{"compound": "triclinic AgAuS2", "space_group": "P-1, no. 2", "system": "Ag-site Zn (Zn_Ag), 1 out of 9", "method": "PBEsol", "density of states within about 0.4 eV of the Fermi level [states/eV per atom]": 0.204}
{"compound": "orthorhombic YPdAl", "system": "neutral interstitial N atom (N_i), supercell of 24 atoms", "method": "r2SCAN", "density of states within about 0.4 eV of the Fermi level [states/eV per atom]": 0.440}
{"compound": "tetragonal Ba2RhPdGa", "space_group": "P4/nmm, no. 129", "method": "r²SCAN+SOC", "density of states within about 0.4 eV of the Fermi level [states/eV per atom]": 0.421}
{"compound": "orthorhombic Ti3Nb3Si4", "space_group": "Amm2, no. 38", "system": "neutral vacancy on the Si sublattice (V_Si) (site 3 of 3), supercell of 30 atoms", "method": "mBEEF", "density of states within about 0.4 eV of the Fermi level [states/eV per atom]": 0.558}
{"compound": "rhombohedral FePd2Al4", "space_group": "R-3m, no. 166", "method": "r2SCAN", "density of states within about 0.4 eV of the Fermi level [states/eV per atom]": 0.419}
{"compound": "hexagonal LaZnSi", "space_group": "P63/mmc, no. 194", "system": "Si-site In (In_Si), 1 out of 12", "method": "PBEsol", "density of states within about 0.4 eV of the Fermi level [states/eV per atom]": 0.668}
{"compound": "AlB2-type CrB2", "space_group": "P6/mmm, no. 191", "experiment": "ordered moment 0.5 μB (for Cr, in a cycloidal order, by neutron scattering, on a very thin sample)", "method": "AM05", "density of states within about 0.4 eV of the Fermi level [states/eV per atom]": 0.747, "spin polarisation near the Fermi level [%]": 44.14, "largest spin moment on one atom [μB]": 1.089}
{"compound": "tetragonal Mg3WPt12", "space_group": "P4/mmm, no. 123", "system": "Mg-site Ca (Ca_Mg) (site 1 of 2), 1 out of 6", "method": "LDA", "density of states within about 0.4 eV of the Fermi level [states/eV per atom]": 0.688}
{"compound": "Cu7Zn", "space_group": "Fm-3m", "system": "neutral Cu vacancy (next to 12 Cu), 32-atom cell", "method": "HSE06", "density of states within about 0.4 eV of the Fermi level [states/eV per atom]": 0.237}
{"compound": "hexagonal W2Rh3Co3", "space_group": "P-6m2, no. 187", "method": "PBEsol", "density of states within about 0.4 eV of the Fermi level [states/eV per atom]": 0.749, "spin polarisation near the Fermi level [%]": -4.18, "largest spin moment on one atom [μB]": 0.550}
{"compound": "monoclinic In3NPSb", "space_group": "Cm, no. 8", "system": "neutral vacancy on the Sb sublattice (V_Sb) (site 1 of 2), supercell of 36 atoms", "method": "r²SCAN+D3(BJ)", "density of states within about 0.4 eV of the Fermi level [states/eV per atom]": 0.096}
{"compound": "A15 Nb3Rh", "system": "Nb-site Mg (Mg_Nb), 1 out of 24", "method": "HSE06", "density of states within about 0.4 eV of the Fermi level [states/eV per atom]": 0.506}